First-principles data

PBEsol on HSE06 bands + spin-orbit coupling predicts that NaCl-type CaSe has an orientation-averaged electron mobility at 300 K of 74.58 cm² V⁻¹ s⁻¹, an electron mobility along the stress direction at 300 K of 74.58 cm² V⁻¹ s⁻¹, a μ_n (⊥ stress, avg., 300 K) of 74.58 cm² V⁻¹ s⁻¹, a μ_p at 300 K (isotropic average) of 45.04 cm² V⁻¹ s⁻¹, a μ_h along the stress axis at 300 K of 45.04 cm² V⁻¹ s⁻¹ and a mean transverse hole mobility μ_h (⊥ loading axis, T = 300 K) of 45.04 cm² V⁻¹ s⁻¹.
PBEsol gives Al3PAs2 (I-4m2) (on the lattice of Al3PSb2) a calculated minimum direct band gap of 1.009 eV.
PBEsol gives Zn2STe (R3m) a polycrystalline shear modulus in the Voigt-Reuss-Hill approximation of 27.18 GPa, an E_Hill of 70.81 GPa, a stiffness matrix element C11 of 101.0 GPa, a stiffness matrix element C12 of 39.40 GPa and a stiffness matrix element C13 of 35.67 GPa.
PBEsol predicts that RhPtCuAl3 (P4mm) (remark: doubtful: the cell is unstable against strain in DFT) has a stiffness matrix element C11 of 178.4 GPa, a stiffness matrix element C12 of 193.9 GPa, a stiffness matrix element C13 of 152.2 GPa, a stiffness matrix element C33 of 236.3 GPa and a stiffness matrix element C44 of 100.2 GPa.
rev-vdW-DF2 gives ordered GeS0.5Te0.5 (R3m) (-0.75% biaxial strain parallel to (0001)) a volume per atom of 23.7 Å^3/atom.
PBEsol predicts that WMo2 (I4/mmm) (constrained to the TiMo2 lattice) has a resistivity ρ at 300 K of 5.7 μΩ-cm.
PBE+D3(BJ) gives CsAu (Pm-3m) (-3.6% [001] uniaxial strain) a volume per atom of 37.9 Å^3/atom. In experiments on unstrained CsAu (Pm-3m), the volume is 38.71 Å³/atom (diffraction).
LDA predicts that ordered In0.5Ga0.5N (R3m) has a volume per atom of 13.2 Å^3/atom.
EAM (force field) gives TiTaAg2 (P-6m2) a stiffness matrix element C11 of 145.7 GPa, a stiffness matrix element C12 of 155.0 GPa, a stiffness matrix element C13 of 69.01 GPa, a stiffness matrix element C33 of 198.4 GPa and a stiffness matrix element C44 of 16.28 GPa.
PET-OMAD-S (machine-learned potential) predicts that HfAu2Ga (Fm-3m) (remark: without LO-TO splitting) has a highest Γ-point phonon frequency of 120 1/cm.
r²SCAN+SOC gives zinc-blende Sn0.5Ge0.5 a volume per atom of 28.8 Å^3/atom.
PBE predicts that Ca2ZnN2 (I4/mmm) (-0.8% biaxial strain in the (001) plane) has an electron effective mass of 1.26 mₑ.
PBEsol predicts that ordered Ga0.5Al0.5N (R3m) (+0.8% biaxial strain parallel to (0001)) has a reciprocal of the direction-averaged inverse hole effective mass of 0.480 mₑ, a polycrystalline shear modulus in the Voigt-Reuss-Hill approximation of 110.7 GPa, an E_Hill of 276.9 GPa, a stiffness matrix element C11 of 366.4 GPa and a stiffness matrix element C12 of 108.1 GPa.
PBEsol gives rock-salt SrS (Fm-3m) (at 4 gigapascals) a ν (Hill average) of 0.265, a longitudinal wave velocity of the polycrystalline aggregate of 5.532 km/s, a transverse acoustic velocity v_T in polycrystalline form of 3.128 km/s and a Debye temperature from elastic constants of 354.7 K.
PBEsol predicts that Zr2Ni (I4/mcm) has a volume per atom of 17.7 Å^3/atom. Experiment gives Zr2Ni (I4/mcm) a volume of 18.47 Å³/atom (diffraction).
PBE0 predicts that cubic BP (ε_biax = +3% in the (001) plane, all other strains zero) has a calculated minimum direct band gap of 4.708 eV. When BP (F-43m) is measured, the smallest direct gap is 4.25 eV (film, photo- and electroreflectance).